PBE+U predicts that beta-Mn2V2O7 (space group C2/m) (+3% biaxial strain in the (100) plane) has a calculated bandgap energy of 1.2 eV. In the lab, unstrained Mn2V2O7 (beta, monoclinic thortveitite-like, C2/m) shows a band gap of 1.75 eV (powder, UV-vis diffuse reflectance).

HSE06@PBE gives BaSeO (space group Cc) a calculated bandgap energy of 2.7 eV.

PBEsol predicts that Na2PdC2 (space group #164) has a calculated bandgap energy of 0.7 eV. Experiment gives Na2PdC2 (P-3m1) a smallest direct gap of 2.09 eV (powder, diffuse reflectance).

GW (G₀W₀@PBE) predicts that HfZrS4 (space group #10) (-2% biaxial strain in the (100) plane) has a calculated bandgap energy of 1.4 eV.

PBE0 gives bromine trifluoride (BrF3) (space group #36) a calculated bandgap energy of 4.5 eV.

HSE06@PBE gives HfZrCl8 (space group #3) (+1.5% biaxial strain in the (001) plane) a calculated bandgap energy of 5.2 eV.

PBE predicts that Ca2AlSb (space group Amm2) has a calculated bandgap energy of 0.0 eV.

PBEsol gives wurtzite-derived Zn3MoN4 a calculated bandgap energy of 2.1 eV.